First-principles data

Ti3Hf2C2N3 (Imm2) (+2% biaxial strain in the (001) plane) was studied in MACE-MPA-0 (machine-learned potential), where its ΔE vs. the undeformed cell equals 15.00 meV atom⁻¹ and its mean in-plane stress (negative in compression) equals 10.83 GPa.
pyrochlore La2Ti2O7 (Fd-3m) was studied in r2SCAN meta-GGA, where its volume per atom equals 12.9 Å³/atom. As measured, La2Ti2O7 (P21) has a volume of 12.65 Å³/atom (diffraction).
Within DFT (PBEsol), BiLi$_2$NbO$_6$ (R3) is found to have a volume per atom of 11.8 Å³/atom.
Within HSE06 hybrid DFT, rock-salt PbTe is found to have a computed direct gap E$_g$,dir of 1.038 eV. Experiment gives it a smallest direct gap of 0.32 eV (rocksalt, 300 K, direct).